r²SCAN+rVV10 gives antifluorite K2O a formation energy of -1.22 eV per atom. Experimentally, it has a formation enthalpy of -361.5 kJ/mol (298 K).
r²SCAN+rVV10 predicts that CoSiZr [Pnma] has a formation energy of -0.83 eV per atom.
OFR2 gives NiPW [P-62m] a formation energy of -0.33 eV per atom.
r2SCAN predicts that GeSi2V5 [I4/mcm] has a formation energy of -0.53 eV per atom.
HSE06 gives garnet-type Ca3O12Te2Zn3 a formation energy of -1.96 eV per atom.
r²SCAN+U predicts that CuMnVO4 [Cmcm] has a formation energy of -1.93 eV per atom.
r2SCAN predicts that Zr7TiO16 [P1] has a formation energy of -3.65 eV per atom.
r2SCAN gives Ag16Ge8Mg7O32Sn [I-4] a formation energy of -1.42 eV per atom.
r2SCAN gives VRu2Be [Fm-3m] a formation energy of -0.41 eV per atom.
r²SCANh gives Magnéli phase O9V5 a formation energy of -2.76 eV per atom. Experimentally, O9V5 (P-1) has a formation enthalpy of -3393 kJ/mol (powder, 298.15 K, combustion calorimetry).
r²SCAN+U predicts that Cr3NaO8 [C2/m] has a formation energy of -1.92 eV per atom.
r²SCAN+rVV10 gives Hf2Zn [I4/mmm] a formation energy of -0.20 eV per atom.